Calculated properties

At the DFT-r2SCAN level, Ni3Ru (Pm-3m, No. 221) shows a calculated bandgap of 0.00 eV. At the DFT-r2SCAN level, boron sulfide (P3121, No. 152) shows a calculated bandgap of 2.51 eV. Experiment gives B2S3 (phase not stated) a band gap of 3.7 eV. At the HLE17 level, CaF6Tc (R-3, No. 148) (-2% biaxial strain in the (0001) plane) shows a calculated bandgap of 0.00 eV. At the vdW-DF level, PtTi2Se2Te4 (P-6m2) (on the lattice of PtMo2Se2Te4) shows a calculated bandgap of 0.00 eV. At the TM level, Mo5V3 (Im-3m, No. 229) shows a calculated bandgap of 0.00 eV. According to PBEsol+SOC, NpRh2Ge2 (I4/mmm) (+1.5% uniaxial strain along [001]) has a calculated bandgap of 0.00 eV. According to CAM-B3LYP, silver(I) arsenate (R3c, No. 161) (+0.5% uniaxial strain along [11-20]) has a calculated bandgap of 4.49 eV. Experimentally, unstrained Ag3AsO4 (P-43n) has a band gap of 1.55 eV (powder, diffuse reflectance). At the PBEsol+DMFT level, Co2Fe2Ga2IrNi (P-4m2, No. 115) shows a calculated bandgap of 0.00 eV. At the r2SCAN-L level, Ag2CuInS4 (I-42m) (-0.8% biaxial strain in the (001) plane) shows a calculated bandgap of 0.00 eV. According to DFT-r2SCAN, Br12OsS2 (C2/m, No. 12) has a calculated bandgap of 0.52 eV. According to r2SCAN+rVV10, AsGeHK2 (P21/m, No. 11) (on the lattice of Rb2AsGeH) has a calculated bandgap of 0.55 eV. At the GW (G0W0 from PBEsol) level, aluminum diboride (P6/mmm, No. 191) (+1% uniaxial strain along [1-100]) shows a calculated bandgap of 0.00 eV.